Simulation summary

- ErGa3 (space group Pm-3m, #221), at 10 GPa: AM05+U total magnetic moment per atom 0.7 μ_B/atom
- CoPd (space group R-3m), at 4.5 GPa: r²SCAN total magnetic moment per atom 1.1 μ_B/atom [experimental value: CoPd (alloy, Fm-3m) at ambient pressure: saturation moment per atom 1.165 μB (magnetic induction)]
- Ca3Ru2O7 (space group I4/mmm): optB88-vdW total magnetic moment per atom 0.3 μ_B/atom
- CsTiF3 (space group Pm-3m, #221): DFT-LDA total magnetic moment per atom 0.4 μ_B/atom
- TiReS3Se (space group P3m1, #156), -1% biaxial strain in the (0001) plane: PBE+D3(BJ) total magnetic moment per atom 0.1 μ_B/atom
- MnAlF5 (space group Cmcm, #63), spins ferromagnetic: DFT-LDA total magnetic moment per atom 0.7 μ_B/atom
- HfVO4 (space group Cmmm, #65), +0.8% uniaxial strain along [100]: GGA-PBEsol total magnetic moment per atom 0.2 μ_B/atom
- CoCuAl2 (space group P4/mmm, #123), at 4 GPa: WC total magnetic moment per atom 0.1 μ_B/atom